DFT results

| formula | symmetry | functional | remark | computed band gap [eV] | experiment |
|---|---|---|---|---|---|
| NbSb3O8 | Pc | r²SCAN+rVV10 | - | 2.41 | - |
| Ti2BN | Cmcm | HSE06 | - | 0.00 | - |
| CuCd2GaTe4 | I-42m | HSE06 | - | 1.32 | - |
| Ta3LaSr3O12 | R3m | HSE06 | - | 4.82 | - |
| Ti3HfN4 | Cmmm | PBEsol | - | 0.00 | - |
| Cd3Al2Ge3O12 | Ia-3d | HSE06 | - | 4.17 | - |
| InSbSe3 | P21/m | HSE06 | - | 0.89 | InSbSe3 (Pnma): band gap = 0.92 eV (optical measurement) |
| Zn3Ga2Se6 | R3 | HSE06 | - | 2.21 | - |
| Ga12CaO19 | P63mc | HSE06 | - | 3.87 | - |
| ZrMgI6 | P-31c | HSE06 | - | 2.52 | - |
| HfNiF6 | R-3 | HSE06 | - | 6.61 | - |
| Ge2SiSb3 | C2/m | HSE06 | - | 0.57 | - |
| Ba6BiP3 | Pmn21 | HSE06 | - | 1.36 | - |
| PrNaO2 | I41/amd | HSE06 | 4f levels left out | 4.76 | - |
| MgB2O4 | C2/c | HSEsol | - | 8.84 | - |
| Ga3InN4 | Cm | HSE06 | - | 2.18 | In0.25Ga0.75N (alloy, wurtzite, P63mc): band gap = 2.71 eV (film, spectroscopic ellipsometry) |
| HfGe2O6 | C2/c | r2SCAN | - | 4.75 | - |
| NaCu6ScO8 | Pm-3 | r²SCAN+U | - | 0.86 | - |
| ZnNa2O2 | P21/c | HSE06 | - | 3.12 | - |
| AlZnAsSe | R3m | G0W0 with spin-orbit coupling | - | 2.75 | - |
| CsBr3 | Pnma | DD-RSH-CAM with spin-orbit coupling | - | 4.81 | - |
| AlGa2AsSe3 | Cm | HSE06 | - | 1.28 | - |
| Au3La3Sb4 | I-43d | HSE06 | - | 0.91 | band gap = 0.15 eV (polycrystal, optical reflectivity) |
| AlCd2AgTe4 | I-4 | r2SCAN | - | 1.26 | - |